Calculated properties

With HSE06 hybrid DFT, we obtain for MgP4 (space group P21/c) a calculated E<sub>g</sub> of 1.19 eV.

With r2SCANh, we obtain for BaNb2O6 (space group Pbam) a calculated E<sub>g</sub> of 3.94 eV. Experiment gives BaNb2O6 (C2221) a band gap of 3.77 eV (powder, diffuse reflectance).

Calculations on Hg<sub>3</sub>I<sub>2</sub> (space group Fdd2, No. 43) with HSE06 hybrid DFT yield a calculated E<sub>g</sub> of 1.60 eV.

With HSE06+D3, we obtain for Mg<sub>6</sub>GeO<sub>8</sub> (space group Fm-3m, No. 225) a calculated E<sub>g</sub> of 6.48 eV.